Calculated properties

r2SCAN meta-GGA run on rhombohedral SnGe3 [R3m, No. 160] finished: lattice constant a = 4.179 Å, lattice constant c = 20.50 Å, density = 5.408 g/cm³, mean distance to the nearest neighbour = 2.510 Å, shortest distance from Ge to its first shell of neighbours = 2.456 Å, longest distance from Ge to its first shell of neighbours = 2.653 Å
DFT-LDA run on trigonal Ba2LaFe3O9 [P-3m1, No. 164], at 10 GPa finished: change in volume = -4.547 %
DFT (PBE) run on NaLiBi2O6 [Cmmm], on the lattice of NaLiNb2O6 finished: mean distance to the nearest neighbour = 2.084 Å, mean distance from the Bi site to its 6 nearest neighbours = 2.036 Å
DFT (PBE) run on tetragonal RbCa2AsSe [I-4m2, No. 119] finished: elastic constant C44 = -0.93 GPa
DFT (PBE) run on orthorhombic InSc3N4 [Cmmm, No. 65] finished: elastic Debye temperature = 703.0 K
r2SCAN meta-GGA run on orthorhombic indium monoiodide [Cmcm, No. 63], -1.6% uniaxial strain along [010] finished: lattice constant a = 4.902 Å, lattice constant b = 12.68 Å, lattice constant c = 4.826 Å, density = 5.353 g/cm³, mean distance to the nearest neighbour = 3.198 Å, shortest distance from I to its first shell of neighbours = 3.198 Å; vs observed: InI (Cmcm): a = 4.763, b = 12.781, c = 4.909 Å (diffraction, on the paper's own axes); unstrained InI (orthorhombic, Cmcm): density 5.32 g/cm³ (298 K)
r2SCAN meta-GGA run on orthorhombic La2ScAl3O9 [Cmmm, No. 65] finished: volume = 10.4 Å³/atom
PET-MAD-S 1.6 (machine-learned potential) run on lanthanum tritelluride, two-dimensional (2D) nanosheet, +0.5% biaxial strain in its plane finished: energy relative to the unstrained cell = 0.641 meV/atom, mean in-plane stress, positive in tension = 0.817 N/m
PET-OMat-S (machine-learned potential) run on rhombohedral Ga6AlSb7 [R3m, No. 160] finished: volume = 30.1 Å³/atom
DFT (PBE) run on tetragonal Pb2ZrNbO6 [P4mm, No. 99] (remark: doubtful: it includes the strain energy of another functional's geometry) finished: energy relative to the Fm-3m structure = -15.89 meV/atom
DFT (PBEsol) run on monoclinic Cs4LiAgV2O8 [Cm, No. 8], -1.5% uniaxial strain along [100] finished: lattice constant a = 12.18 Å, lattice constant b = 6.030 Å, lattice constant c = 8.372 Å, density = 4.732 g/cm³, mean distance to the nearest neighbour = 2.085 Å, shortest distance from Li to its first shell of neighbours = 1.932 Å
r2SCAN meta-GGA run on hexagonal HgZnTe2 [P63mc, No. 186] finished: formation energy = -0.36 eV/atom